Computed values

Crystal, Space group, Functional, Atomic volume [Å³ per atom], observed
Rb2K(CO3)2, No. 12, DFT (r2SCAN), 16.8, -
ZrNi15Ge4, No. 123, DFT (r2SCAN), 11.4, -
CuUSn2S5, No. 36, r2SCAN+rVV10, 23.4, -
NiHfTe, No. 63, r2SCAN+rVV10, 21.1, -
NpSe2Cl2, C2/m, r2SCAN+rVV10, 27.9, -
BaCrSe2, P4/nmm, r2SCAN+rVV10, 27.2, -
LaCu2Sn2, No. 139, DFT (r2SCAN), 21.7, LaCu2Sn2 (P4/nmm): volume = 20.94 Å³/atom (diffraction)
Ca2Au4ZnAl3, No. 115, DFT (r2SCAN), 20.2, -
Au6Zn2Ge, No. 12, DFT (r2SCAN), 17.1, -
K3Na3GeI8, No. 166, r2SCAN+rVV10, 39.0, -
Ni8As2P, No. 71, DFT (r2SCAN), 11.4, -
chromic phosphate, No. 62, r2SCAN+U, 10.7, CrPO4 (Imma): volume = 11.74 Å³/atom (diffraction)
Hf2Ni3Si4, No. 64, DFT (r2SCAN), 13.3, -
Nb3V2Rh, No. 65, DFT (r2SCAN), 15.7, -
K2InVI6, No. 146, r2SCAN+U+rVV10, 38.8, -
LaFe2Ga2C, No. 123, DFT (r2SCAN), 15.3, -